MACE-MPA-0 (machine-learned potential) run on HfO2 (P42/nmc) finished: volume per atom = 11.3 Å3/atom; vs expt.: HfO2 (P21/c): volume 11.53 Å³/atom (diffraction)
HSE06 run on SnPb5SeTe5 (Pm) finished: calculated band gap = 0.72 eV
PBEsol run on MgMnIrPt (F-43m) (remark: not the ground state) finished: Debye temperature from elastic constants = 326.7 K
MACE-MPA-0 (machine-learned potential) run on CaIrO3-type Al2O3 (Cmcm) finished: volume per atom = 8.4 Å3/atom; vs expt.: Al2O3 (R-3c): volume 8.50 Å³/atom (diffraction)
r²SCAN run on CaRuN3 (Cmcm) finished: calculated band gap = 0.00 eV
HSE06 run on chromium(II) telluride (I-4m2) (remark: not the ground state) finished: highest spin magnetic moment among all atomic sites = 3.838 μB; vs expt.: CrTe (NiAs type, P63/mmc): ordered moment 2.45 μB (for Cr)
PBEsol run on Lu3ZnN (P4/mmm) finished: formation energy per atom = -0.81 eV per atom
PBEsol run on FeCo4In5 (P4/mmm), +0.8% uniaxial strain along [110] finished: net spin moment = 0.34 μB per atom